DFT results

| Compound | Space group | System | experiment | Theory | Remark | Result |
|---|---|---|---|---|---|---|
| Cl1 In1 O3 Se1 | P2$_1$/m, no. 11 | - | - | SevenNet-0 (machine-learned potential) | - | arithmetic mean of the Voigt and Reuss shear moduli 15.64 GPa; modulus of elasticity (Hill average) 42.19 GPa; Poisson's ratio (Voigt–Reuss–Hill average) 0.349; polycrystalline longitudinal sound velocity 4.053 km/s; transverse elastic wave velocity in the polycrystal 1.953 km/s; θ$_D$ from the mean sound velocity 246.2 K |
| Al2 N1 P1 | Pmn2$_1$, no. 31 | - | - | r2SCAN meta-GGA | doubtful | direction-averaged hole mass m$_h$ (harmonic mean) 0.413 m_e |
| Cl6 K1 V1 | F-43m, no. 216 | - | - | SevenNet-0 (machine-learned potential) | - | mean atomic volume 30.8 Å³ per atom |
| Mo1 Te6 Ti2 | C2/m, no. 12 | - | - | HSE06 hybrid DFT | - | net magnetic moment μ 0.20 μ_B/atom |
| Cd8 Se5 Te3 | Cm, no. 8 | - | - | HSE06 hybrid DFT | - | theoretical lowest direct band-gap energy E$_{dir}$ 1.216 eV |
| I3 Pb1 Tl1 | Cmcm, no. 63 | +3.6% biaxial strain in the (001) plane, other dimensions held | - | DFT (PBEsol) | - | conduction-band effective mass 0.36 m_e |
| Ca3 Ga3 O14 Sn2 V1 | P321, no. 150 | on the lattice of Ca3Al3Sn2VO14 | - | DD-r2SCANH | - | theoretical bandgap 3.98 eV |
| Al1 Pt3 | Pm-3m, no. 221 | - | - | vdW-DF3-opt2 | - | electronic density of states near the Fermi level (within about 0.2 eV) 0.689 states/eV per atom; average v$_F$ 3.877 10⁵ m/s |
| Lu1 Sc1 Se4 Tl2 | P2/m, no. 10 | - | - | WC | - | mean atomic volume 26.3 Å³ per atom |
| Au6 In1 Sr2 | Fm-3m, no. 225 | at 1.5 GPa | - | r2SCAN-L | - | mean atomic volume 23.9 Å³ per atom |
| Hf3VSe8 | R-3m | - | - | r2SCAN+D3(BJ) | doubtful | net magnetic moment μ 0.10 μ_B/atom |
| Hg5 Se4 Te4 Zn3 | Cm, no. 8 | P1 order with 50% unlike pairs | - | DFT (PBEsol) | - | mean atomic volume 29.1 Å³ per atom |
| Au4 Zr1 | I4/m, no. 87 | - | - | r2SCAN+SOC | - | electronic density of states near the Fermi level (within about 0.2 eV) 0.354 states/eV per atom |
| F6 Hg1 Pb1 | P-3, no. 147 | - | - | SevenNet-0 (machine-learned potential) | - | C$_{44}$ 12.68 GPa; Poisson's ratio (Voigt–Reuss–Hill average) 0.191; polycrystalline longitudinal sound velocity 1.908 km/s; transverse elastic wave velocity in the polycrystal 1.179 km/s; θ$_D$ from the mean sound velocity 145.7 K |
| O4 Si1 Zn2 | I-42d, no. 122 | - | O4 Si1 Zn2 (R-3): volume = 12.42 Å³/atom (diffraction) | vdW-DF-cx | - | mean atomic volume 11.3 Å³ per atom |
| Al2 Ga1 In5 N2 P6 | Cm, no. 8 | -1% uniaxial strain along [001] | - | DFT (PBEsol) | - | mean atomic volume 20.8 Å³ per atom |